Computed values

Experimentally, unstrained La2O3 (P-3m1) has a highest zone-centre phonon of 408 cm⁻¹ (single crystal, Raman spectroscopy). With revPBE, we obtain for A-La<sub>2</sub>O<sub>3</sub> (+3% biaxial strain in the (0001) plane) (remark: without LO-TO splitting) a top optical phonon of 418 cm⁻¹.